DFT results

compound	space group	case	theory	remark	result	lab value
CH4	I-43m	at 1 GPa	HSE06+D3	doubtful: two programs disagree under rVV10	lattice parameter a 4.309 Å; relative volume variation -14.78 %	-
C8H8BrNO2	P21	-	rVV10	-	lattice parameter a 3.839 Å; b 9.098 Å; c 11.83 Å; crystallographic density Dx 1.865 g/cm3; average nearest-neighbour interatomic distance 1.195 Å; ∠(a, c) of the conventional cell 97.56 degrees	a = 3.985, b = 9.108, c = 12.141 Å (single crystal, 296 K, single-crystal X-ray diffraction, on the paper's own axes)
ordered WSe0.25Te1.75	Pm	uniaxial strain ∥ [100]: +1.6%	r2SCAN+rVV10	-	lattice parameter a 6.182 Å; b 3.504 Å; c 14.12 Å; crystallographic density Dx 9.273 g/cm3; average nearest-neighbour interatomic distance 2.682 Å; shortest Te nearest-neighbour distance 2.719 Å	-
CdBH5	C2/c	-	DFT-HSE06	-	lattice parameter a 6.772 Å; b 7.366 Å; c 6.667 Å; crystallographic density Dx 2.904 g/cm3; average nearest-neighbour interatomic distance 1.402 Å; ∠(a, c) of the conventional cell 118.1 degrees	-
Mg2HgO3	C2/m	-	DFT-r2SCAN	-	lattice parameter a 16.38 Å; b 3.106 Å; c 5.635 Å; crystallographic density Dx 7.309 g/cm3; average nearest-neighbour interatomic distance 2.152 Å; ∠(a, c) of the conventional cell 109.6 degrees	-
NbW3S7Se	P3m1	under 4 GPa pressure	rev-vdW-DF2	-	lattice parameter a 3.184 Å; c 23.80 Å; crystallographic density Dx 7.534 g/cm3; average nearest-neighbour interatomic distance 2.428 Å; shortest Nb nearest-neighbour distance 2.428 Å; d_max from Nb to its first coordination shell 2.565 Å	-
ordered Sn1.5Ge1.5Cl8	P1	uniaxial strain ∥ [100]: +4.5%	r2SCAN+rVV10	-	lattice parameter a 6.614 Å; b 6.954 Å; c 13.02 Å; crystallographic density Dx 3.217 g/cm3; average nearest-neighbour interatomic distance 2.361 Å; shortest Ge nearest-neighbour distance 2.184 Å	-
CB4Cl6O	R3m	at 1.5 GPa	HSE06+D3	-	lattice parameter a 10.69 Å; c 7.243 Å; crystallographic density Dx 1.973 g/cm3; average nearest-neighbour interatomic distance 1.608 Å; shortest B nearest-neighbour distance 1.496 Å; d_max from B to its first coordination shell 1.744 Å	CB4Cl6O (R3m) at ambient pressure: a = 11.15, c = 7.586 Å (292 K, diffraction)
Ru4NiPt3Al8	I4/mmm	-	DFT-r2SCAN	-	lattice parameter a 8.323 Å; c 6.159 Å; crystallographic density Dx 9.841 g/cm3; average nearest-neighbour interatomic distance 2.559 Å	-
InSe	I4/mmm	ε_biax = +1% in the (001) plane	DFT-r2SCAN	-	lattice parameter a 4.215 Å; c 11.45 Å; crystallographic density Dx 6.325 g/cm3; average nearest-neighbour interatomic distance 2.636 Å; shortest Se nearest-neighbour distance 2.636 Å; d_max from Se to its first coordination shell 3.355 Å	unstrained InSe (rhombohedral, R3m): density 5.53 g/cm³
Zr2AuGa3	R-3m	-	DFT-r2SCAN	-	lattice parameter a 5.296 Å; c 12.91 Å; crystallographic density Dx 9.349 g/cm3; average nearest-neighbour interatomic distance 2.791 Å; shortest Zr nearest-neighbour distance 3.093 Å; d_max from Zr to its first coordination shell 3.252 Å	-
ordered K0.5Na0.5TaO3	Amm2	under 5 GPa pressure	DFT-PBEsol	-	lattice parameter a 7.876 Å; b 5.571 Å; c 5.571 Å; crystallographic density Dx 7.064 g/cm3; average nearest-neighbour interatomic distance 2.126 Å; shortest O nearest-neighbour distance 1.953 Å	-
Cu2CdGeTe4	I-42m	ε_biax = +1.2% in the (001) plane	DFT-r2SCAN	-	lattice parameter a 6.257 Å; c 11.82 Å; crystallographic density Dx 5.903 g/cm3; average nearest-neighbour interatomic distance 2.623 Å; shortest Cu nearest-neighbour distance 2.581 Å; d_max from Cu to its first coordination shell 2.581 Å	unstrained Cu2CdGeTe4 (stannite, I-42m): density 6.12 g/cm³ (300 K, X-ray); unstrained Cu2CdGeTe4 (tetragonal, I-42m): a = 6.14 Å (XRD)
Ti3InO	Cmcm	under 3 GPa pressure	DFT-r2SCAN	-	lattice parameter a 3.041 Å; b 11.01 Å; c 8.740 Å; crystallographic density Dx 6.229 g/cm3; average nearest-neighbour interatomic distance 2.219 Å; shortest O nearest-neighbour distance 2.044 Å	-
MgPb3Se3Te	Pmm2	-	DFT-r2SCAN	-	lattice parameter a 4.272 Å; b 6.210 Å; c 8.688 Å; crystallographic density Dx 7.280 g/cm3; average nearest-neighbour interatomic distance 2.963 Å	-
In2PbCl2Br2	C2/m	ε_biax = +1.2% in the (001) plane	r2SCAN+rVV10	-	lattice parameter a 15.55 Å; b 4.334 Å; c 7.435 Å; crystallographic density Dx 4.839 g/cm3; average nearest-neighbour interatomic distance 2.980 Å; shortest Pb nearest-neighbour distance 2.894 Å	-